compound & space group & system & lab value & method & remark & surface energy [J/m2] \\
\hline
Na2O4SnZn(010) surface & C2/m & 6.3 Å thin film & - & DFT-PBEsol & - & 1.2 \\
L12 Cu3Pt(111) surface & - & 6.4 Å thin film & - & PET-OMat-S (machine-learned potential) & - & 1.5 \\
NbW(010) surface & Cmme & 9.1 Å thin film & - & DFT-PBE & doubtful: it includes the strain energy of another functional's geometry & 2.7 \\
monoclinic dicopper tin trisulfide(010) surface & - & 11.4 Å thin film & - & DFT (LDA) & doubtful: it includes the strain energy of another functional's geometry & 0.6 \\
body-centered cubic molybdenum(110) surface & - & 11.2 Å thin film & Mo (Im-3m): mean surface energy 3 J/m² & MEAM (force field) & - & 2.8 \\
AlAs2Ga2P(100) surface & Imm2 & 8.0 Å thin film & - & DFT-r2SCAN & doubtful: it includes the strain energy of another functional's geometry & 0.8 \\
InO3Sc(11-20) surface & R3c & 10.7 Å thin film & - & vdW-DF-cx & doubtful: it includes the strain energy of another functional's geometry & 1.5 \\
CSTl2V(11-20) surface & P-6m2 & 6.9 Å thin film & - & DFT-PBEsol & - & 0.3 \\
Cd2SSe & P4/nmm & (100) surface, 10.0 Å film & - & DFT (LDA) & doubtful: it includes the strain energy of another functional's geometry & 0.7 \\
HfSi2C3 & Cmc21 & (110) surface, 9.9 Å film & - & DFT-r2SCAN & - & 2.3 \\
NiSi2Zr(010) surface & Pmn2_1 & 17.2 Å thin film & - & PW91 & doubtful: it includes the strain energy of another functional's geometry & 2.0 \\
ThAl2 & P6/mmm & (11-20) surface, 8.8 Å film & - & BLYP & doubtful: it includes the strain energy of another functional's geometry & 1.0 \\